DFT results

Compound; Space group; Method; V/N [Å^3/atom]; observed
In₃AlGa₂N₆; P31m; DFT-PBE; 13.7; -
Zr₆CN₅; C2/m; DFT-PBEsol; 12.0; -
CoPdGe; P4/nmm; DFT-PBEsol; 13.3; -
pyrite FeS₂; Pa3̄; DFT (LDA); 12.3; volume = 13.25 Å³/atom (295 K, diffraction)
RbAgIn₂Br₈; P1̄; PET-OMat-S+D3(BJ) (machine-learned potential); 30.9; -
TiBrCl; P4/nmm; DFT-PBE; 22.6; -
B3SbAs2; Imm2; PET-OMat-S (machine-learned potential); 15.4; -
NiPt3Si4; Pm; PET-OMat-S (machine-learned potential); 14.5; -
Si₂CGe; P3m1; DFT-r2SCAN; 15.2; -
BiSb₃STeSe₄; Cm; PBE+D3(BJ); 27.5; -
ordered Zn₀.₂₅Cd₀.₇₅O; P4̄3m; DFT-PBE; 15.8; -
Sc₃In₂GaN₆; C2; DFT-PBE; 11.8; -
gray tin (Sn); -; AM05; 35.7; volume = 34.19 Å³/atom (diffraction)
SnPt₃S₂Se₆; P2/m; PBE+D3(BJ); 20.8; -
CaAs₃; C2/m; optB88-vdW; 23.8; CaAs3 (P-1): volume = 22.86 Å³/atom (diffraction)
LaOI; P4/nmm; r²SCAN+D3(BJ); 26.3; volume = 26.12 Å³/atom (diffraction)